First-principles data

r²SCAN predicts that HgMn<sub>3</sub>Te<sub>4</sub> in P1, triclinic (uniaxial strain ∥ [010]: +3%, transverse dimensions constant) has a mean nearest-neighbour distance of 2.767 Å, a minimum first-shell coordination distance d<sub>min</sub> of Hg of 2.860 Å and a distance from mercury to the furthest atom in its first coordination sphere of 2.879 Å.
Measurements on unstrained ZnGeP2 (I-42d) find a highest zone-centre phonon of 399 cm⁻¹ (optical phonon spectroscopy). r²SCAN gives chalcopyrite zinc germanium phosphide ((001) plane strained biaxially by -1.5%) (remark: without LO-TO splitting) a highest-frequency Γ mode without LO–TO splitting of 401 cm^-1.